Computed values

crystal & space group & system & method & remark & result & measured \\
\hline
RbHgBiCl6 & P312 & - & MACE-MPA-0 (machine-learned potential) & - & Hill-averaged shear modulus G_H 3.83 GPa; VRH-averaged elastic modulus E 10.24 GPa; c11 25.55 GPa; c12 14.53 GPa; c13 6.88 GPa; c33 8.31 GPa & - \\
ZrPtNi4 & F-43m & - & MACE-MPA-0 (machine-learned potential) & - & Hill-averaged shear modulus G_H 98.77 GPa; VRH-averaged elastic modulus E 257.7 GPa; c11 348.5 GPa; c12 155.4 GPa; c44 100.3 GPa; ν (Hill average) 0.305 & - \\
In4AlN5 & R3m & - & PBEsol & - & Hill-averaged shear modulus G_H 57.82 GPa; VRH-averaged elastic modulus E 153.1 GPa; c11 235.4 GPa; c12 101.6 GPa; c13 87.26 GPa; c33 282.0 GPa & - \\
AuInTe2 & I-42d & - & PBEsol & - & Hill-averaged shear modulus G_H 16.10 GPa; VRH-averaged elastic modulus E 43.65 GPa; c11 63.02 GPa; c12 44.04 GPa; c13 44.12 GPa; c33 62.90 GPa & - \\
Al3Ga5P3As4Sb & Pm & - & PET-OMat-S+D3(BJ) (machine-learned potential) & - & Hill-averaged shear modulus G_H 39.64 GPa; VRH-averaged elastic modulus E 100.0 GPa; highest zone-center phonon frequency of the computed cell 444.8 cm⁻¹; excess enthalpy over a mechanical mixture of Pm Ga8P3As4Sb and Pm Al8P3As4Sb 5.546 meV atom⁻¹; ν (Hill average) 0.262; Vickers hardness H_V from an empirical formula 5.985 GPa & - \\
Cd3Zn2Se2S2Te & Imm2 & - & PBEsol & - & Hill-averaged shear modulus G_H 19.99 GPa; VRH-averaged elastic modulus E 53.65 GPa; highest zone-center phonon frequency of the computed cell 310.2 cm⁻¹; excess enthalpy over a mechanical mixture of Imm2 Cd3Zn2Se4Te and Imm2 Cd3Zn2S4Te -1.015 meV atom⁻¹; ν (Hill average) 0.342; longitudinal wave speed c_L in a polycrystal 3.931 km/s & - \\
CuSn2As3 & Cc & - & PET-MAD-S 1.6 (machine-learned potential) & - & Hill-averaged shear modulus G_H 26.66 GPa; VRH-averaged elastic modulus E 69.48 GPa; ν (Hill average) 0.303; longitudinal wave speed c_L in a polycrystal 4.079 km/s; polycrystalline transverse sound velocity 2.168 km/s; Debye temperature (elastic) 244.5 K & - \\
Ta3Li2 & I4/mmm & - & PET-OMat-S (machine-learned potential) & - & Hill-averaged shear modulus G_H 26.08 GPa; VRH-averaged elastic modulus E 66.68 GPa; c11 110.3 GPa; c12 53.30 GPa; c13 30.97 GPa; c33 49.60 GPa & - \\
InGeSbI6 & P312 & - & SevenNet-0 (machine-learned potential) & - & Hill-averaged shear modulus G_H 4.64 GPa; VRH-averaged elastic modulus E 12.06 GPa; c11 21.77 GPa; c12 10.04 GPa; c13 7.48 GPa; c33 8.82 GPa & - \\
CdIn2HfO6 & R3 & - & MACE-MPA-0 (machine-learned potential) & - & Hill-averaged shear modulus G_H 51.25 GPa; VRH-averaged elastic modulus E 137.6 GPa; c11 247.9 GPa; c12 134.0 GPa; c13 97.11 GPa; c33 185.5 GPa & - \\
Li2PbS3 & Imm2 & - & PBEsol & - & Hill-averaged shear modulus G_H 10.86 GPa; VRH-averaged elastic modulus E 29.24 GPa; ν (Hill average) 0.346; longitudinal wave speed c_L in a polycrystal 3.437 km/s; polycrystalline transverse sound velocity 1.666 km/s & - \\
ScIn3O4Cl2Br2 & Fmm2 & - & rVV10 & - & Hill-averaged shear modulus G_H 21.94 GPa; VRH-averaged elastic modulus E 55.12 GPa; highest zone-center phonon frequency of the computed cell 588.9 cm⁻¹; excess enthalpy over a mechanical mixture of Pmm2 Sc2O2ClBr and Pmm2 In2O2ClBr 21.07 meV atom⁻¹; ν (Hill average) 0.256 & - \\
PbCdZn6Se8 & P-42m & - & PET-OMat-S (machine-learned potential) & doubtful: the cell is unstable against strain in DFT & Hill-averaged shear modulus G_H 7.60 GPa; VRH-averaged elastic modulus E 21.69 GPa; c11 64.83 GPa; c12 40.64 GPa; c13 40.49 GPa; c33 66.01 GPa & - \\
VMoC & P31m & - & PET-OMat-S (machine-learned potential) & - & Hill-averaged shear modulus G_H 127.4 GPa; VRH-averaged elastic modulus E 329.2 GPa; c11 422.4 GPa; c12 178.3 GPa; c13 191.2 GPa; c33 407.4 GPa & - \\
CaBiAsO6 & P312 & - & MACE-MPA-0 (machine-learned potential) & - & Hill-averaged shear modulus G_H 47.44 GPa; VRH-averaged elastic modulus E 123.3 GPa; c11 226.8 GPa; c12 120.0 GPa; c13 49.99 GPa; c33 115.3 GPa & - \\
In3Al2GaN6 & C2/m & - & PET-OMat-S (machine-learned potential) & - & Hill-averaged shear modulus G_H 101.4 GPa; VRH-averaged elastic modulus E 257.9 GPa; ν (Hill average) 0.272; longitudinal wave speed c_L in a polycrystal 6.811 km/s; polycrystalline transverse sound velocity 3.811 km/s; Debye temperature (elastic) 568.7 K & - \\
Ag2ZnSnTe4 & I-42m & - & PET-MAD-S 1.6 (machine-learned potential) & - & Hill-averaged shear modulus G_H 15.24 GPa; VRH-averaged elastic modulus E 40.89 GPa; c11 52.75 GPa; c12 36.80 GPa; c13 36.79 GPa; c33 61.78 GPa & - \\
hexagonal CdSe & - & at 2 GPa & PBEsol & - & Hill-averaged shear modulus G_H 13.16 GPa; VRH-averaged elastic modulus E 36.86 GPa; c11 79.43 GPa; c12 55.29 GPa; c13 47.96 GPa & CdSe (P63mc) at ambient pressure: shear modulus = 15.3 GPa, Young's modulus = 42 GPa, C11 = 74.1 GPa, C12 = 45.2 GPa; CdSe (wurtzite, P63mc) at ambient pressure: C13 = 39.26 GPa (single crystal, 298 K, adiabatic) \\
InGa2AuAs4 & Pmm2 & - & MACE-MPA-0 (machine-learned potential) & - & Hill-averaged shear modulus G_H 17.50 GPa; VRH-averaged elastic modulus E 47.58 GPa; ν (Hill average) 0.359; longitudinal wave speed c_L in a polycrystal 3.622 km/s; polycrystalline transverse sound velocity 1.696 km/s; Debye temperature (elastic) 192.8 K & - \\
ZrIrP & F-43m & - & LDA & - & Hill-averaged shear modulus G_H 65.54 GPa; VRH-averaged elastic modulus E 176.6 GPa; c11 265.0 GPa; c12 156.6 GPa; c44 74.41 GPa & - \\
BiSb3S4Br4 & P1 & - & PET-OMAD-S+D3(BJ) (machine-learned potential) & - & Hill-averaged shear modulus G_H 18.61 GPa; VRH-averaged elastic modulus E 47.33 GPa; highest zone-center phonon frequency of the computed cell 307.2 cm⁻¹; excess enthalpy over a mechanical mixture of C2/m SbSBr and C2/m BiSBr -1.661 meV atom⁻¹; ν (Hill average) 0.272 & - \\
Sc5RuAl4 & P4/mmm & - & PET-MAD-S 1.6 (machine-learned potential) & - & Hill-averaged shear modulus G_H 56.18 GPa; VRH-averaged elastic modulus E 137.9 GPa; c11 140.6 GPa; c12 53.44 GPa; c13 66.29 GPa; c33 108.7 GPa & - \\
Cd2Mg5Te7 & R3m & - & MACE-MPA-0 (machine-learned potential) & - & Hill-averaged shear modulus G_H 11.69 GPa; VRH-averaged elastic modulus E 31.42 GPa; c11 52.86 GPa; c12 25.97 GPa; c13 22.13 GPa; c33 55.48 GPa & - \\
BeHg3SeTe3 & R3m & - & PBEsol & - & Hill-averaged shear modulus G_H 15.75 GPa; VRH-averaged elastic modulus E 42.49 GPa; c11 66.73 GPa; c12 34.03 GPa; c13 33.77 GPa; c33 87.55 GPa & - \\